ScAuCd [P4/mmm] by DFT-r2SCAN => density of states within about 0.4 eV of the Fermi level 0.480 states/eV per atom
Hf2Rh3 [I4/mmm] by DFT-r2SCAN => density of states within about 0.4 eV of the Fermi level 0.599 states/eV per atom
Ta2Co [I4/mcm] by DFT-HSE06 => density of states within about 0.4 eV of the Fermi level 0.656 states/eV per atom
TaMo2 [Fd-3m] by DFT-HSE06 => density of states within about 0.4 eV of the Fermi level 0.697 states/eV per atom
SrPt2GeSi [P4/nmm] by DFT-r2SCAN (remark: doubtful: the cells may differ in a second way, such as a distortion that only some of them made, so their differences needn't come from the stated change) => density of states within about 0.4 eV of the Fermi level 0.447 states/eV per atom
NbCoNi4 [F-43m] by DFT-r2SCAN => density of states within about 0.4 eV of the Fermi level 0.708 states/eV per atom, spin polarisation near the Fermi level -22.90 %, largest spin moment on one atom 1.797 μB
C15 TaV2 by vdW-DF3-opt1 => density of states within about 0.4 eV of the Fermi level 1.284 states/eV per atom, shear modulus (Hill average) 38.55 GPa, Young's modulus (Hill average) 109.0 GPa, elastic constant C11 272.7 GPa, elastic constant C12 180.7 GPa, elastic constant C44 34.26 GPa; vs measured: shear modulus = 47.8 GPa (10 K, resonant ultrasound spectroscopy); TaV2 (alloy, Im-3m): Young's modulus = 143.8 GPa (295 K, resonant ultrasound spectroscopy)
NbMoAs4 [P2/m], m/n superlattice, m = 1, n = 1 by DFT-r2SCAN => density of states within about 0.4 eV of the Fermi level 0.337 states/eV per atom